Calculated properties

Within DFT (r2SCAN), CdIn2GeAs4 (I-42m) is found to have a crystal density of 5.52 g/cm^3, a formation energy ΔE_cp relative to the most competing phases of 6 meV/atom and a cohesive energy of 2.92 eV/atom.

Within PBEsol+DMFT at 600 K with a fixed double counting, orthorhombic FeCoB2 (No. 31) (double counting: fixed, bands: pbesol, kelvin: 600) is found to have a magnetic-ion share of the DMFT DOS at the gap edge where that share is smaller (0 if gapless or if a wide band sets the gap) of 0.00 % and a mean persistent Fe moment (DMFT) of 0.86 μB.

Within DFT (r2SCAN), trigonal palladium metaarsenate (No. 162) is found to have a maximum local moment m_max of 1.36 μB, a saturation magnetisation μ_0M_s of 0.00 T and an energy gain of the FM state over the most stable alternative spin configuration of -49 meV per magnetic atom. As measured, it has an ordered moment of 1.92 μB (for Pd, at 5 K, by neutron diffraction, on a powder).

monoclinic Mn4Fe2Ga3 (No. 12) (double counting: fixed, bands: pbesol, kelvin: 600) was studied in PBEsol+DMFT at 600 K with a fixed double counting, paramagnetic, where its DMFT spectral gap in the paramagnetic state equals 0.0 eV, its largest dynamically screened local magnetic moment along a single axis in the paramagnetic phase (DMFT) equals 3.01 μB and its maximum instantaneous local moment along a single axis (DMFT) equals 3.31 μB.

orthorhombic BaIn4Te7 (No. 31) was studied in hybrid DFT (HSE06), where its mean atomic volume equals 40 A^3/atom.

orthorhombic Sm2WN4 (No. 70) was studied in DFT (r2SCAN) (remark: 4f moments left out), where its net magnetization equals 0.0 Bohr magnetons per atom.

Within DFT (r2SCAN), a (331)-oriented cubic Co2TiGe surface (No. 225) is found to have a work function of 3.9 eV.

Within hybrid DFT (HSE06), trigonal Zr3Te2S4 (No. 156) is found to have a theoretical VBM–CBM gap of 0.0 eV.

Bi2HgO5 (Pbca) was studied in DFT (r2SCAN), where its bulk modulus B_0 equals 81 GPa.

Within DFT (r2SCAN), tetragonal Ti3MoRh2 (No. 123) is found to have a mean atomic volume of 15 A^3/atom.

Within r²SCAN+rVV10, the (10-2) surface of As4S5 (P21/m) is found to have a specific surface energy of 0.2 J/m2.

Within DFT (r2SCAN), Tl2BaO2 (R-3m) is found to have a mean atomic volume of 23 A^3/atom.

cubic Na3OI (No. 221) was studied in DFT (r2SCAN), where its shear modulus equals 24 GPa and its Young's modulus (Y) equals 58 GPa.

TiV15O24 (P1) was studied in r²SCAN+U, where its shear modulus equals 92 GPa and its Young's modulus (Y) equals 243 GPa.

Within hybrid DFT (HSE06), tetragonal ordered GaSb0.5P0.5 (No. 122) is found to have a wavenumber of the strongest Raman band above 50 cm⁻¹ at the HSE06 level of 196 cm-1, a HSE06 Raman efficiency of the most intense line above 50 cm⁻¹ of 2936.9 10⁻⁹ per cm and steradian, a total Raman scattering efficiency above 50 cm⁻¹ (HSE06, LO modes excluded) of 8374.2 10⁻⁹ per cm and steradian, a fraction of the total integrated Raman intensity in the strongest peak (HSE06) of 35 % and a highest Γ-point phonon frequency without LO–TO splitting (HSE06) of 360 cm-1.

tetragonal ZrTi2Ge (No. 86) was studied in DFT (r2SCAN), where its enthalpy of formation equals -0.5 eV/atom.

rhombohedral PbCdF6 (No. 148) was studied in DFT (r2SCAN), where its mean atomic volume equals 16 A^3/atom.

Within DFT (r2SCAN), orthorhombic aluminum oxide (No. 60) is found to have a shear modulus of 164 GPa and a Young's modulus (Y) of 406 GPa. Measurements on Al2O3 (corundum, R-3c) find a shear modulus of 162 GPa and a Young's modulus of 380 GPa (synthetic).

Within hybrid DFT (HSE06), monoclinic BaI2·2H2O (No. 15) is found to have a theoretical minimum direct band gap of 4.84 eV.

Within G0W0 with spin-orbit coupling, Y4Al2O9 (P21/c) is found to have a theoretical VBM–CBM gap of 6.8 eV.

Within hybrid DFT (HSE06), ullmannite-type BiIrS is found to have a theoretical minimum direct band gap of 1.80 eV, a crystal density of 12.39 g/cm^3 and a formation energy ΔE_cp relative to the most competing phases of -27 meV/atom. In experiments on it, the density is 12.41 g/cm³ (pyrite type, 298 K, ordered, X-ray density).

orthorhombic Sc7Tl3 (No. 65) was studied in DFT (r2SCAN), where its crystal density equals 6.63 g/cm^3, its formation energy ΔE_cp relative to the most competing phases equals 72 meV/atom, its cohesive energy equals 3.71 eV/atom and its DOS(E_F) equals 0.58 per eV per atom.

tetragonal Cd2OTe (No. 122) was studied in DFT (r2SCAN), where its crystal density equals 6.43 g/cm^3, its formation energy ΔE_cp relative to the most competing phases equals 125 meV/atom and its cohesive energy equals 2.60 eV/atom.

monoclinic YScSi2O7 (No. 13) was studied in hybrid DFT (HSE06), where its theoretical minimum direct band gap equals 6.61 eV and its theoretical energy gap including spin-orbit interaction equals 6.61 eV.

Within r²SCAN+rVV10, orthorhombic RbZnScTe3 (No. 63) is found to have a shear modulus of 16 GPa and a Young's modulus (Y) of 40 GPa.

monoclinic Cu2NiSiO5 (No. 12) was studied in r²SCANh, where its theoretical VBM–CBM gap equals 2.7 eV.

antifluorite rubidium monoxide was studied in DFT (r2SCAN), where its rutile-phase energy relative to the reference structure equals 60 meV/atom.

orthorhombic ScZr2N3 (No. 71) was studied in DFT (r2SCAN), where its crystal density equals 6.31 g/cm^3, its formation energy ΔE_cp relative to the most competing phases equals 2 meV/atom, its cohesive energy equals 7.01 eV/atom and its DOS(E_F) equals 0.26 per eV per atom.

trigonal MnTi2S6 (No. 164) was studied in hybrid DFT (HSE06), where its mean atomic volume equals 22 A^3/atom.

tetragonal BaLa4Ag5 (No. 123) was studied in revTPSS, where its net magnetization equals 0.0 Bohr magnetons per atom.

NaSrVO4 (Cmcm) was studied in DFT (r2SCAN), where its enthalpy of formation equals -2.8 eV/atom.

stannite Cu2BeSnSe4 was studied in DFT (r2SCAN), where its mean atomic volume equals 22 A^3/atom.